Calculated properties

Within r2SCAN+rVV10, Hg2As3Br in C2/c is found to have an atomic volume of 25.4 Å³/atom.
Within DFT (r2SCAN), MoP2 in C2/m is found to have an atomic volume of 14.6 Å³/atom.
AlS in R3m was studied in r2SCAN+rVV10, where its atomic volume equals 21.8 Å³/atom.
Within HSE06+D3, NaTlSe in Pnma is found to have an atomic volume of 26.4 Å³/atom.
PtCuB in Fdd2 was studied in DFT (r2SCAN), where its atomic volume equals 12.1 Å³/atom.
Within r2SCAN+rVV10, CaTl2S2 in R-3m is found to have an atomic volume of 27.4 Å³/atom.
Pt2RbB2 in C2/m was studied in DFT (r2SCAN), where its atomic volume equals 21.2 Å³/atom.
Within DFT (r2SCAN), Mg2NaF5 in Cmmm is found to have an atomic volume of 11.7 Å³/atom.
Within DFT (r2SCAN), BiB3O6 in I-42d is found to have an atomic volume of 10.2 Å³/atom. Experiment gives BiB3O6 (C2) a volume of 11.13 Å³/atom (diffraction).
Within optB86b-vdW, TaSiAs in P4/nmm is found to have an atomic volume of 16.1 Å³/atom. Experimentally, it has a volume of 16.03 Å³/atom (diffraction).
VBa2KO5 in I4/mcm was studied in r2SCAN+rVV10, where its atomic volume equals 17.2 Å³/atom.
Within r2SCAN+rVV10, RbYI3 in P63/m is found to have an atomic volume of 41.1 Å³/atom.
MgS2 in Pa-3 was studied in DFT (r2SCAN), where its atomic volume equals 19.0 Å³/atom.
Within DFT (r2SCAN), B2 RuTi in Pm-3m is found to have an atomic volume of 14.4 Å³/atom. Measurements on it find a volume of 14.47 Å³/atom (diffraction).
Within DFT (r2SCAN), PbMgY in P4/nmm is found to have an atomic volume of 26.5 Å³/atom.
K2MoO4(CO2) in C2 was studied in DFT (PBEsol), where its atomic volume equals 18.6 Å³/atom.